Computed values

r2SCAN predicts that La₇Al₄B₃₆ (I4/mmm, #139) has a bulk modulus K of 156 GPa.

DD-RSH-CAM with spin-orbit coupling gives Na₂HfGeO₅ (P4/nmm, #129) a calculated E_gap of 8.05 eV.

r2SCAN+rVV10 gives Be₂(NH₃)Te₂ (Cmc2₁, #36) a density of 4.03 g/cc and an energy of cohesion of 3.56 eV per atom.

r2SCAN predicts that Y₂Ni₄Al₃ (Cmce, #64) has a spin polarization P of the electric current (P < 0 for minority spin) of 0.00 %, a minimum plasma frequency over all directions of 2.94 eV, a highest Drude plasma frequency along any direction of 3.65 eV, a ρλ product of 16.6 10⁻¹⁶ Ω m², a (ρλ)_min (best transport axis) of 14.0 10⁻¹⁶ Ω m² and a resistivity × electron MFP, worst axis of 20.0 10⁻¹⁶ Ω m².

HSE06 gives CuBS₂ (P2₁, #4) a calculated E_gap of 2.88 eV. Measurements on CuBS2 (I-42d) find a band gap of 3.61 eV (powder, UV-Vis diffuse reflectance).

r2SCAN predicts that KTaB2O6 (Pna21) has a cell volume per atom of 13.2 Å3/atom.

r2SCAN+U ΔSCF, scaled to measurement predicts that Li2SrSiO4 (P3121) has an estimated lowest 4f→5d absorption energy of Ce³⁺ of 3.34 eV.

r2SCAN predicts that CsPaTeO₆ (Imma, #74) has a formation energy of -2.43 eV per atom.